Simulation summary

RhAu2Zn3 intermetallic (P4/mmm), at the lattice parameters of RhNi2Zn3 / r2SCAN / calculated band gap 0.00 eV
yttrium chromium fluoride (YCrF6) (R-3) / HSE06 / calculated band gap 5.77 eV
magnesium cadmium selenide (Mg2Cd3Se5) (I-4m2), +1% equibiaxial strain in (001), other strain components zero / TASK / calculated band gap 2.81 eV
La2PdGa intermetallic (P4/mmm) / r2SCAN / calculated band gap 0.00 eV
yttrium copper tin sulfide (Y3CuSnS7) (P6_3), +3% equibiaxial strain in (0001), other strain components zero / PBEsol / calculated band gap 1.63 eV
ZrNbSn intermetallic (I4/mmm), ε_biax = +3% in the (110) plane / LDA / calculated band gap 0.00 eV
HgCd3Te4 (Amm2) / HSE06 / calculated band gap 1.00 eV; vs measured: Cd0.75Hg0.25Te (alloy, F-43m): optical gap 1.15 eV (film, electrodeposited as x = 0.72, annealed at 300 C with Hg loss, optical absorption)
BeO (F-43m), at 4 GPa / B3PW91 / calculated band gap 9.04 eV; vs measured: BeO (P63mc) at ambient pressure: band gap 10.6 eV
lithium ruthenium fluoride (LiRuF6) (P312), ε_biax = +1.2% in the (0001) plane / r2SCAN-L / calculated band gap 1.39 eV
rubidium lithium zinc fluoride (RbLiZnF6) (P312), +0.75% strain applied along the [0001] axis / HSE06 / calculated band gap 0.00 eV
yttrium copper telluride (YCuTe2) (P2/m) / HSE06 / calculated band gap 0.79 eV; vs measured: YCuTe2 (low-temperature trigonal, P-3m1): band gap 0.6 eV (ceramic)
B2 cadmium(II) oxide / TPSS / calculated band gap 0.00 eV; vs measured: CdO (Fm-3m): optical gap 2.5 eV
indium gallium aluminum nitride (In2GaAl2N5) (R3m) / DSH / calculated band gap 2.27 eV
Cl1 F1 I1 La1 (R3m) / HSE06+D3(BJ) / calculated band gap 4.11 eV
BaPt intermetallic (P6_3/mmc) / HSE03 / calculated band gap 0.00 eV
rubidium potassium fluoride (RbK4F5) (C2/m) / evGW0@PBEsol / calculated band gap 10.23 eV
cadmium mercury zinc telluride (CdHgZn2Te4) (Cm), +2% strain applied along the [100] axis / HSE06 / calculated band gap 1.16 eV
strontium magnesium cadmium nitride (SrMgCdN2) (I4mm), at the lattice parameters of SrMgZnN2 / HSE06 / calculated band gap 1.11 eV
hafnium molybdenum vanadium nitride (Hf2MoVN2) (Pm) / PBEsol+DMFT / calculated band gap 0.00 eV
defect chalcopyrite manganese gallium selenide, ε_biax = -2.4% in the (001) plane / B3LYP / calculated band gap 2.51 eV; vs measured: unstrained MnGa2Se4 (defective chalcopyrite, I-4): band gap 2.67 eV (single crystal, 0 K, temperature-dependent optical absorption)
Li1 Lu1 O1 S1 (P4/nmm) / HSE06 / calculated band gap 3.95 eV
Be1 S1 Se2 Zn2 (Imm2) / LDA / calculated band gap 1.83 eV
In2Al3As4Sb (Cm), on the lattice of In2Al3P4Sb / evGW0@r2SCAN / calculated band gap 1.75 eV
S1 Se2 Te1 Zn4 (I-42m) / r2SCAN / calculated band gap 1.88 eV
Cl5 Cs2 I1 Sn2 (Amm2), +2% equibiaxial strain in (001), other strain components zero / M06-2X / calculated band gap 4.41 eV
As2 Ga4 N1 Sb1 (I-4) / M05-2X (remark: doubtful) / calculated band gap 2.70 eV
MgScCu4 intermetallic (F-43m), +2% strain applied along the [111] axis / OFR2 / calculated band gap 0.00 eV
Ga7PBi6 (I-4m2) / r2SCAN+SOC / calculated band gap 0.00 eV
Ga4GeSb2Te (I-42m) / PBEsol (remark: doubtful: the gap is so narrow that the bands may be crossed or inverted) / calculated band gap 0.07 eV
Br1 Hf1 I5 Na2 (I4mm) / HSE06 / calculated band gap 2.93 eV
silver magnesium mercury fluoride (Ag2MgHgF6) (R-3) / PBEsol / calculated band gap 0.90 eV
Mg1 Pb3 Se2 Te2 (R3m) / r2SCANh+SOC (remark: doubtful: the step to a band edge, which was taken from another method's bands, may not hold here) / calculated band gap 0.57 eV